DFT results

## cubic perovskite RbHgF₃ in Pm-3m, cubic
r2SCAN+rVV10 results
net spin moment: 0.00 μ_B/atom

## NaHS (sodium sulfhydrate) in Imm2, orthorhombic
r2SCAN meta-GGA results
net spin moment: 0.00 μ_B/atom

## BiMnRuO₆ in P-31c, trigonal
r2SCAN meta-GGA results
net spin moment: 0.00 μ_B/atom

## Lu₂YFe₃Al₃ in R-3m, rhombohedral
r2SCAN meta-GGA results
net spin moment: 0.48 μ_B/atom

## LaPtAl in P-62m, hexagonal
r2SCAN meta-GGA results
net spin moment: 0.00 μ_B/atom

## VBO3 in C2/c
DFT (PBE) results
net spin moment: 0.13 μ_B/atom
experiment: VBO3 (R-3c): saturation moment per atom 0.362 μB (single crystal, static magnetisation)

## Sr₂CoTiO₆ in Fm-3m, cubic
r2SCAN+U results
remark: the magnetic order is undecided
net spin moment: 0.10 μ_B/atom

## LiCr₂O₄ in Fd-3m, cubic
r2SCAN meta-GGA results
net spin moment: 0.71 μ_B/atom

## Mg₂Ni₄GeO₈ in I4/mmm, tetragonal
r2SCAN+U results
net spin moment: 0.00 μ_B/atom

## IrTeI in C2/m, monoclinic
r2SCAN+rVV10 results
net spin moment: 0.00 μ_B/atom

## K₂MnO₂ in C222₁, orthorhombic
r2SCAN meta-GGA results
net spin moment: 0.00 μ_B/atom

## MgAl₂Te₄ in P-42m, tetragonal
r2SCAN+rVV10 results
net spin moment: 0.00 μ_B/atom

## La₂GaGe₂ in Cmcm, orthorhombic
DFT (PBE) results
net spin moment: 0.00 μ_B/atom

## Tl2Hg3S4 in P3m1
DFT (PBEsol) results
net spin moment: 0.00 μ_B/atom

## P₃N₃Br₁₀ in Cm, monoclinic
r2SCAN+rVV10 results
net spin moment: 0.00 μ_B/atom

## NaCrO2 in P63mc
DFT (PBE) results
net spin moment: 0.00 μ_B/atom

## RuSiP3 in P-1
r2SCAN meta-GGA results
net spin moment: 0.00 μ_B/atom

## KFeSiO4 in F-43m
r2SCAN+U+rVV10 results
net spin moment: 0.00 μ_B/atom

## VZn in Pm-3m, cubic
DFT (PBE) results
net spin moment: 0.00 μ_B/atom

## Mg₂Ni₃GaH₂ in P4/mmm, tetragonal
r2SCAN meta-GGA results
net spin moment: 0.00 μ_B/atom

## Fe₃Cr₅S₁₂ in P-1, triclinic
r2SCAN meta-GGA results
net spin moment: 0.50 μ_B/atom

## SrCuSi₂O₆ in P4/m, tetragonal
r2SCAN meta-GGA results
net spin moment: 0.00 μ_B/atom

## MgNi₄O₅ in R-3m, rhombohedral
r2SCAN+U results
net spin moment: 0.00 μ_B/atom

## Ni₂MnGeO₆ in C2/m, monoclinic
r2SCAN+rVV10 results
net spin moment: 0.00 μ_B/atom